When Au2RhSc (P4/mmm, tetragonal) is calculated with r²SCAN, the volume per atom is 16.6 Å³ per atom.

We ran r²SCAN on chalcopyrite As2BeSi and found that its volume per atom is 19.0 Å³ per atom.

When Sb2TeBr (R-3m) is calculated with r2SCAN+rVV10, the volume per atom is 33.8 Å³ per atom.

When LaNiO6RuSr (Pc, monoclinic) is calculated with r2SCAN+rVV10, the volume per atom is 12.0 Å³ per atom.

When Ag2BGaSe4 (I-4, tetragonal) is calculated with r2SCAN+rVV10, the volume per atom is 21.6 Å³ per atom.

Experiment gives CCuNa3O7P (P21/m) a volume of 11.52 Å³/atom (300 K, diffraction). We ran r2SCAN+U on CCuNa3O7P (P2_1/m, monoclinic) and found that its volume per atom is 11.4 Å³ per atom.

We ran PBEsol on LaVGe3 (P63/mmc) and found that its volume per atom is 18.7 Å³ per atom.

In the lab, CsCu3Dy2S5 (Cmcm) shows a volume of 21.55 Å³/atom (diffraction). We ran r2SCAN+rVV10 on CsCu3Dy2S5 (Cmcm, orthorhombic) and found that its volume per atom is 20.7 Å³ per atom.

When Ag2BaS4Si (I222, orthorhombic) is calculated with r²SCAN, the volume per atom is 23.2 Å³ per atom.

When AlCuNi (P-3m1, trigonal) is calculated with r²SCAN, the volume per atom is 11.8 Å³ per atom.

We ran HSE06 on CrO3Yb (Pnma, orthorhombic) and found that its volume per atom is 10.7 Å³ per atom.

When SnTe5 (P-3m1, trigonal) is calculated with r2SCAN+rVV10, the volume per atom is 31.4 Å³ per atom.